RPBE run on Ta2O5 (Cmmm), (110) surface, 3.7 Å film finished: ionization potential = 6.53 eV
MACE-MPA-0 (machine-learned potential) run on ScBN₂(110) surface (C2/m), 7.8 Å thin film finished: surface formation energy = 0.21 J m⁻²
HSE03 run on ZnCd₅SSe₅ (Pm), neutral Cd monovacancy (site 5 of 5), supercell of 24 atoms (remark: doubtful: the moment doesn't fit the electron count, so bands are partly filled on this k-mesh) finished: theoretical maximum bandgap in the neighbourhood of the Fermi energy = 1.193 eV, theoretical E_LUMO − E_HOMO = 0.000 eV, total magnetization of the cell = 1.25 Bohr magnetons, highest spin moment of any atom = 0.257 Bohr magnetons
HSE06@PBE run on indium(II) telluride (R3m), 2D form, 3-layer stack finished: theoretical smallest direct gap = 1.226 eV; vs expt.: InTe (P63/mmc): band gap = 2.1 eV (film, 1 layer, scanning tunnelling spectroscopy)
PET-OMat-S (machine-learned potential) run on BeZn4Se5 (I-4m2), (100) surface, 4.0 Å film finished: surface formation energy = 0.24 J m⁻²
PET-OMat-S (machine-learned potential) run on W₆C₅(110) surface (C2/m), 4.4 Å thin film finished: surface formation energy = 2.08 J m⁻²
MACE-MPA-0 (machine-learned potential) run on Ga₄PN₃ (P4̄3m), Sb at the N position, substituted fraction x = 1/12 finished: energy of substitution = 1.82 eV
HSE06@PBE run on hafnium dioxide(010) surface (Pca2₁), 5.1 Å thin film finished: theoretical smallest direct gap = 5.278 eV; vs expt.: bulk HfO2 (phase not stated): smallest direct gap = 5.9 eV
rSCAN run on Rh₂Ir (P3̄m1), Ag at the Ir position, -1.6% biaxial strain in the (0001) plane (cubic {111}), 25% Ag substitution finished: N(E) within ~0.4 eV of EF = 1.286 states/eV per atom
DFT (LDA) run on VB (Fm-3m), (110) surface, 10.6 Å film finished: workfunction = 4.53 eV
DFT (PBE) run on ordered NiGe₀.₅Si₀.₅ (Pmn2₁) finished: ΔEf = -0.40 eV atom⁻¹
DFT (r2SCAN) run on potassium bismuth disulfide(112̄0) surface (R3̄m), 4.2 Å thin film finished: theoretical smallest direct gap = 2.789 eV; vs expt.: bulk KBiS2 (alloy, Fm-3m): band gap = 1.23 eV (diffuse reflectance)
DFT (PBEsol) run on diamond cubic Si (Fd-3m), (111) surface, 15.7 Å film, hydrogen-capped finished: nucleus-to-nucleus film thickness excluding hydrogen atoms = 13.29 angstrom, minimum pair distance r_min (H atoms omitted) = 2.347 angstrom
DFT (PBE) run on γ-tungstic oxide, neutral O monovacancy (site 2 of 6), supercell of 32 atoms finished: largest displacement magnitude among host-lattice atoms = 0.379 angstrom
rev-vdW-DF2 run on SnPbO₂ (P4mm), 2D form, 3-layer stack (remark: doubtful) finished: ionization potential = 5.60 eV
rVV10 run on titanium(III) nitride(110) surface, 9.0 Å thin film finished: N(E) within ~0.2 eV of EF = 0.429 states/eV per atom
SevenNet-0 (machine-learned potential) run on Bi₂Ca₄O (I4/mmm) finished: ΔEf = -1.53 eV atom⁻¹
DFT (r2SCAN) run on ordered Sn₀.₂₅Ge₀.₂₅Si₀.₅O₂ (Cmm2), neutral O monovacancy (next to 1 Ge and 2 Si), 24-atom cell, μi = μi(pure element) (remark: doubtful: it includes the strain energy of another functional's geometry) finished: formation enthalpy = 5.04 eV
CHGNet 0.3.0 (machine-learned potential) run on GaAlN2 (R3m) finished: average volume per atom = 11.2 Å³ per atom
DFT (PBEsol) run on rutile (titanium(IV) oxide), neutral Ti monovacancy, supercell of 24 atoms finished: average outward breathing displacement of the defect's nearest neighbours = 0.164 angstrom, largest displacement magnitude among host-lattice atoms = 0.442 angstrom
PET-OMat-S (machine-learned potential) run on ordered AlP₀.₂₅As₀.₅Sb₀.₂₅ (P4̄2m) finished: shear modulus (VRH average) = 36.47 GPa, Young's modulus (Voigt–Reuss–Hill average) = 91.97 GPa, C11 = 96.97 GPa, C12 = 46.89 GPa, C13 = 47.81 GPa, C33 = 98.01 GPa
GLLB-SC run on wurtzite GaN (P63mc), (10-10) surface, 8.3 Å film finished: theoretical Eg = 3.16 eV; vs expt.: bulk GaN (wurtzite, P63mc): band gap = 3.42 eV (300 K)
PET-OMat-S (machine-learned potential) run on Te₂MoO₉ (P3̄m1) finished: average volume per atom = 13.9 Å³ per atom
PBE+D3(BJ) run on VWS₂Se₂ (P6̄m2) finished: a = 3.207 angstrom, c-axis lattice parameter = 12.30 angstrom